Calculated properties

When the (0 0 1) MoTe$_2$ surface in Cmce (Te termination above Mo, pattern: 1 of 2 that end so, from the bulk band edges) is calculated with HSE06, the electron affinity χ is 3.81 eV. Measurements on MoTe2 (P63/mmc) find an electron affinity of 4.14 eV (film, 5.6 nm, UPS valence edge combined with the Tauc gap).
We ran r²SCAN on a pair of Mn_Sn and Sn_Mn antisite defects in C1b MnAuSn (charge: 0) and found that its defect formation energy E$_{form}$ of a closely spaced antisite pair is 1.61 eV.
We ran r2SCAN with HSE06 band edges on antisite Ca on the Mg sublattice in Ca$_2$Mg$_2$GeSi in P4mm (at the allowed chemical potentials that minimize its formation energy) and found that its E$_{form}$ (E$_F$ at midgap) is 0.66 eV.
We ran RPA+ on r2SCAN's orbitals on diffusion of interstitial O in SiC (3C, q = 0) (remark: r2SCAN's barrier changed by +0.33 eV from the smaller supercell to the larger, so it may not be converged in the cell's size; this method missed its lab check) and found that its E$_{mig}$ for diffusion in three dimensions is 2.89 eV.